Within DFT-PBEsol, wurtzite-stannite copper zinc silicon sulfide (-0.75% uniaxial strain along [001]) is found to have a volume of 17.5 Å³/atom. In experiments on unstrained Cu2ZnSiS4 (Pmn21), the volume is 18.26 Å³/atom (296 K, diffraction). Within hybrid DFT (HSE06), ZnB2GeN4 (space group I-42m) is found to have a volume of 8.3 Å³/atom.